Calculated properties

compound	space group	case	method	remark	result	lab value
BrCl$_{2}$HNa$_{4}$	P2/m	-	DFT-r2SCAN	-	wavenumber of the lowest-lying optical phonon at the Brillouin zone centre (negative if imaginary) 19.52 cm^-1; average high-frequency dielectric constant 2.588; directionally averaged long-wavelength refractive index 1.609	-
BaNa$_{2}$Y	P4/mmm	-	HSE03	doubtful: it relaxed to a cell whose proportions differ from the given one's by over 8%	wavenumber of the lowest-lying optical phonon at the Brillouin zone centre (negative if imaginary) 43.25 cm^-1	-
Ti3Ru2Zn	P4/mmm	-	N12	-	computed E$_{gap}$ 0.00 eV	-
A15 AuV$_{3}$	Pm$\bar{3}$n	-	DFT-HSE06	-	computed E$_{gap}$ 0.00 eV	band gap 0 eV (A15, a metal, no gap)
C$_{3}$MoSi$_{2}$	I$\bar{4}$m2	-	PET-OMAD-S (machine-learned potential)	-	heat of formation 0.17 eV atom⁻¹	-
antimony selenoiodide (SbSeI)	P6$_{3}$mc	-	PET-OMat-S+D3(BJ) (machine-learned potential)	-	wavenumber of the lowest-lying optical phonon at the Brillouin zone centre (negative if imaginary) 20.73 cm^-1; average lattice thermal conductivity at room temperature 1.972 W m-1 K-1; lattice contribution to the thermal conductivity normal to the c axis at room temperature 2.708 W m-1 K-1; lattice thermal conductivity κ$_{L}$ along c at room temperature 0.501 W m-1 K-1; directionally averaged lattice thermal conductivity at room temperature without isotope scattering 1.982 W m-1 K-1	-
TiNbTa4C6	C2/m	-	DFT-PBEsol	-	speed of sound (longitudinal, polycrystalline) 7.237 km/s; shear sound speed (polycrystalline) 4.339 km/s; Debye temperature from elastic constants 646.7 K	-
WNi3	R-3m	-	HSE12s	doubtful	atomic volume 13.0 Å^3/atom	-
ilmenite-type zinc metastannate	-	+3.6% axial strain along [0001] at fixed cross-section	DFT (LDA)	-	computed lowest direct band-gap energy E$_{dir}$ 1.500 eV	unstrained ZnSnO3 (R-3): band gap 3.7 eV (powder, optical absorption)
BaHfO$_{8}$V$_{2}$	P$\bar{3}$m1	-	DFT-r2SCAN	-	heat of formation -3.16 eV atom⁻¹	-
tantalum pentoxide (Ta$_{2}$O$_{5}$)	C2/m	+2% equibiaxial strain in (100)	SevenNet-0 (machine-learned potential)	doubtful: it relaxed to a cell whose proportions differ from the given one's by over 8%	atomic volume 19.4 Å^3/atom	unstrained Ta2O5 (Pmmm): volume 12.73 Å³/atom (diffraction)
Cd$_{2}$Hg$_{2}$MgTe$_{5}$	R3m	-1% equibiaxial strain in (0001)	DFT (LDA)	doubtful: the gap is so narrow that the bands may be crossed or inverted	computed E$_{gap}$ 0.13 eV	-
CsI$_{3}$Tl$_{2}$	P$\bar{3}$m1	-	PET-OMAD-S (machine-learned potential)	without LO-TO splitting	highest Γ-point phonon frequency 79 cm^-1	-
Cs2BaCd2O4	C2/m	-	DD-RSH-CAM	-	computed lowest direct band-gap energy E$_{dir}$ 4.217 eV	-
NaCrTiS4	Cm	at 10 GPa	HLE17	-	net spin moment 0.43 Bohr magnetons per atom	-
Hf$_{2}$MnTi$_{3}$	R$\bar{3}$m	-	AM05	-	heat of formation -0.05 eV atom⁻¹	-
magnesium boron nitride (Mg$_{3}$BN$_{3}$)	P4/mmm	+1.2% [110] uniaxial strain	M06	-	computed lowest direct band-gap energy E$_{dir}$ 2.557 eV	-
BaBiSb$_{2}$	C2/m	-	PET-OMat-S (machine-learned potential)	-	Debye temperature from elastic constants 133.1 K	-
B$_{2}$GaInN$_{4}$	R3m	-	DFT-r2SCAN	-	heat of formation -0.23 eV atom⁻¹	-
GeRu$_{10}$Si	C2/m	-	PET-OMat-S (machine-learned potential)	doubtful: the cell and its end members may not have kept one structure	formation energy referenced to the Cmmm phases of Ru$_{5}$Si and Ru$_{5}$Ge 1.726 meV/atom	-
LiRbS$_{2}$Zn	C2/c	biaxially strained by +4.5% in the (100) plane, cell otherwise fixed	DFT-HSE06	-	computed E$_{gap}$ 3.40 eV	-
LaNNi$_{2}$P	Cmcm	-	optPBE-vdW	-	atomic volume 14.1 Å^3/atom	-
CdInPS	R3m	-1.2% [0001] uniaxial strain	PBEsol0	-	computed lowest direct band-gap energy E$_{dir}$ 2.133 eV	-
K$_{2}$LiNaSe$_{4}$Zn$_{2}$	C222	-	optB88-vdW	-	atomic volume 24.8 Å^3/atom	-
BaAgZn2	Fm-3m	-	DFT-HSE06	-	density of states within about 0.2 eV of the Fermi energy 0.792 states/eV per atom; mean carrier speed at the Fermi energy 4.661 10⁵ m/s	-
B$_{2}$CdO$_{6}$Pb	R$\bar{3}$	-	SevenNet-0 (machine-learned potential)	-	wavenumber of the lowest-lying optical phonon at the Brillouin zone centre (negative if imaginary) 103.1 cm^-1	-
CoIrNbRu	Pmmm	at a pressure of 4.5 GPa	PET-OMat-S (machine-learned potential)	-	wavenumber of the lowest-lying optical phonon at the Brillouin zone centre (negative if imaginary) 139.2 cm^-1	-
ZnIn2S2Se2	P1	at 6 GPa	DFT-PBEsol	-	wavenumber of the lowest-lying optical phonon at the Brillouin zone centre (negative if imaginary) 68.90 cm^-1	-
indium vanadate-III	-	-	DFT-HSE06	-	computed lowest direct band-gap energy E$_{dir}$ 4.663 eV	-
Co$_{2}$FeRuSc$_{2}$Zr$_{2}$	I4mm	biaxially strained by +2.4% in the (001) plane, cell otherwise fixed	PET-OMat-S (machine-learned potential)	without LO-TO splitting	highest Γ-point phonon frequency 290 cm^-1	-
Fe2GaV	Fm-3m	-1.5% biaxial strain in the (001) plane	DFT-r2SCAN	without LO-TO splitting	highest Γ-point phonon frequency 332 cm^-1	-
Br$_{6}$CsTlZr	R3	-	r2SCAN+rVV10	-	ρ 5.034 g/cm3; mean nearest-neighbor separation 2.840 Å; a 7.515 Å; length of lattice vector c 18.37 Å; mean separation ⟨d⟩ between thallium and its 9 closest neighbors 3.682 Å; mean separation ⟨d⟩ between cesium and its 9 closest neighbors 3.720 Å	-